First-principles data

mBEEF gives ordered Cs₀.₅Rb₀.₅LiSe [P4mm, #99] a formation enthalpy of -1.33 eV/atom.
HSE06+D3(BJ) predicts that Hg3As2I2 [P-1] has a formation enthalpy of -0.24 eV/atom.
GGA-PBEsol predicts that ordered MgS₀.₂Se₀.₂Te₀.₆ [R3m, #160] (-0.8% uniaxial strain along [0001]) (remark: without LO-TO splitting) has a highest optical phonon frequency at Γ of 366 cm⁻¹.
HSE gives TaPd₂ [Immm, #71] a N(E) within ~0.2 eV of E_F of 0.455 states/eV per atom and an avg. Fermi velocity v_F of 6.082 10⁵ m/s.
PET-OMat-S (machine-learned potential) predicts that Sc6CuAuIn4 [I4/mmm] has a formation enthalpy of -0.48 eV/atom.
r²SCAN predicts that ordered BeZnS₁.₅Se₀.₅ [Pm, #6] has a CBM effective mass of 0.54 m₀.
TASK predicts that ordered In₀.₂₅Al₀.₇₅As₀.₂₅Sb₀.₇₅ [R3m, #160] has a calculated E_g of 0.83 eV.
GGA-PBEsol predicts that MoRuNi₂ [I4̄m2, #119] has an intrinsic resistivity at 300 K of 23.7 micro-ohm cm.
HSE06+D3(BJ) gives 1T-SnS₂ (+1.6% uniaxial strain along [11-20]) a calculated smallest direct gap of 2.740 eV. In the lab, unstrained SnS2 (CdI2 type (C6), P-3m1) shows a smallest direct gap of 2.88 eV (direct transition, optical absorption).
r2SCAN+rVV10 predicts that BaAg2TiF8 [P2/m] (+0.75% biaxial strain in the (100) plane) has a V/N of 15.3 A^3/atom.
HSE gives alpha-V₂O₅ (+0.75% shear strain between [010] and [100]) a calculated E_g of 3.42 eV. In experiments on unstrained V2O5 (Pmmn), the band gap is 2.34 eV.
PET-MAD-S 1.6 (machine-learned potential) gives CdSe [R3m, #160] (-3% uniaxial strain along [1-100]) a V/N of 28.6 A^3/atom. Measurements on unstrained CdSe (P63mc) find a volume of 28.05 Å³/atom (diffraction).
HSE gives In3Al2Ga2SbAs6 [Cm] a hole conductivity effective mass (directional harmonic mean) of 0.163 m₀ and a mixing enthalpy with respect to Cm In₃Ga₄SbAs₆ and Cm In₃Al₄SbAs₆ of -1.605 meV atom⁻¹.
PET-OMat-S (machine-learned potential) gives YPtAg [Cmcm, #63] a V/N of 20.7 A^3/atom.
r²SCAN predicts that LiNaSO₄ [I4̄, #82] has a lowest Γ-point phonon frequency excluding acoustic modes (imaginary reported as negative) of 106.7 cm⁻¹, an average high-frequency dielectric constant of 2.067, a long-wavelength index of refraction (isotropic average) of 1.438 and an extraordinary minus ordinary refractive index of 0.002. Measurements on LiNaSO4 (P31c) find a refractive index of 1.495 (powder, at 589 nm, along c, grain immersion in white light).
PET-OMat-S (machine-learned potential) predicts that Mn2N [Pnnm] has a V/N of 9.8 A^3/atom.
r2SCAN+D3(BJ) predicts that L12 Au₃Cu (-4.5% uniaxial strain along [111], other dimensions held) (remark: doubtful) has a N(E) within ~0.2 eV of E_F of 0.269 states/eV per atom and an avg. Fermi velocity v_F of 9.648 10⁵ m/s.
PET-MAD-S 1.6 (machine-learned potential) gives Na₂CaHfTe₄ [P2/m, #10] (at 8 GPa) a lowest Γ-point phonon frequency excluding acoustic modes (imaginary reported as negative) of 44.15 cm⁻¹.
r²SCAN gives KAgAcScSe4 [P2/m] a formation enthalpy of -1.61 eV/atom.
evGW0@r2SCAN gives h-BN (+3.6% uniaxial strain along [1-100]) a calculated E_g of 5.86 eV. In the lab, unstrained BN (hexagonal, P63/mmc) shows a band gap of 5.95 eV (single crystal, direct, estimated from experiment).
MACE-MPA-0 (machine-learned potential) gives YPtNi [Imma, #74] a K_0 of 133 GPa.
r²SCAN predicts that HgGa4P4Se [R3m] (-0.75% biaxial strain in the (0001) plane) has a lowest Γ-point phonon frequency excluding acoustic modes (imaginary reported as negative) of 23.15 cm⁻¹.
GGA-PBEsol predicts that CdZn₂Te₃ [P31m, #157] has a CBM effective mass of 0.08 m₀.
GGA-PBEsol gives LaPtSbO₆ [P312, #149] (-1.6% biaxial strain in the (0001) plane) a V/N of 13.7 A^3/atom.